{"compound": "Al₄SeS₃Cl₄", "space_group": "P1", "method": "MACE-MPA-0+D3(BJ) (machine-learned potential)", "average volume per atom [Å³/atom]": 25}
{"compound": "VP (vanadium phosphide)", "space_group": "Cmcm", "method": "r2SCAN", "average volume per atom [Å³/atom]": 13, "experiment": "VP (P63/mmc): volume 13.62 Å³/atom (diffraction)"}
{"compound": "Ti₃Co₂Cu", "space_group": "P4/mmm", "system": "-3% isotropic strain within the (001) plane", "method": "EAM (force field)", "average volume per atom [Å³/atom]": 14}
{"compound": "MoNi", "space_group": "P4/nmm", "method": "PBEsol", "average volume per atom [Å³/atom]": 13}
{"compound": "NaCaClBr₂", "space_group": "Cmcm", "method": "optB86b-vdW", "average volume per atom [Å³/atom]": 27}
{"compound": "Fe₃GaSn₂", "space_group": "P6/mmm", "method": "BEEF-vdW", "average volume per atom [Å³/atom]": 17}
{"compound": "Ga₄AlP₄Sb", "space_group": "Imm2", "method": "HSE06", "average volume per atom [Å³/atom]": 22}
{"compound": "RbMg₄P₂As", "space_group": "P4/mmm", "system": "+1.2% [100] uniaxial strain", "method": "PBEsol", "average volume per atom [Å³/atom]": 25}
{"compound": "Na2SiSO6", "space_group": "R3", "method": "PBEsol", "average volume per atom [Å³/atom]": 10}
{"compound": "Ag₂CdGeSeTe₃", "space_group": "Cm", "system": "+1% [100] uniaxial strain", "method": "PBEsol", "average volume per atom [Å³/atom]": 30}
{"compound": "defect chalcopyrite CdAl2Te4", "space_group": "I-4", "method": "PBEsol", "average volume per atom [Å³/atom]": 32}
{"compound": "TiPdAl", "space_group": "P6₃/mmc", "method": "r²SCAN+rVV10", "average volume per atom [Å³/atom]": 15}
{"compound": "LaPt3Cu2", "space_group": "P6/mmm", "method": "MACE-MPA-0 (machine-learned potential)", "average volume per atom [Å³/atom]": 18}
{"compound": "TeSe₂", "space_group": "C2/m", "system": "+1% [001] uniaxial strain", "method": "HSE06+D3(BJ)", "remark": "doubtful: it relaxed to a cell whose proportions differ from the given one's by over 8%", "average volume per atom [Å³/atom]": 26}
{"compound": "ordered SrSe₀.₂₅Te₀.₇₅", "space_group": "Cmmm", "method": "LDA+SOC", "average volume per atom [Å³/atom]": 33}
{"compound": "ordered BaSe₀.₅Te₀.₅", "space_group": "P4/mmm", "method": "LAK", "average volume per atom [Å³/atom]": 42}
{"compound": "Mg3Cd", "space_group": "Pm-3m", "method": "MACE-MPA-0 (machine-learned potential)", "average volume per atom [Å³/atom]": 22}
{"compound": "L12 VPt₃", "system": "+2% [111] uniaxial strain", "method": "PBEsol", "average volume per atom [Å³/atom]": 15, "experiment": "unstrained VPt3 (Pm-3m): volume 14.59 Å³/atom (diffraction)"}
{"compound": "IrIn₂", "space_group": "P6̄2m", "method": "PBEsol", "average volume per atom [Å³/atom]": 19}
{"compound": "InGa4Sb3P2", "space_group": "Imm2", "method": "PBEsol", "average volume per atom [Å³/atom]": 26}
{"compound": "ScTiAl6", "space_group": "P4/mmm", "method": "MACE-MPA-0 (machine-learned potential)", "average volume per atom [Å³/atom]": 16}
{"compound": "LiF₂H", "space_group": "P6₃/mmc", "method": "PBEsol", "average volume per atom [Å³/atom]": 8}
{"compound": "Ge7C3", "space_group": "Imm2", "method": "r2SCAN", "average volume per atom [Å³/atom]": 16}
{"compound": "ScZrIr2", "space_group": "C2/m", "method": "PET-MAD-S 1.6 (machine-learned potential)", "average volume per atom [Å³/atom]": 17}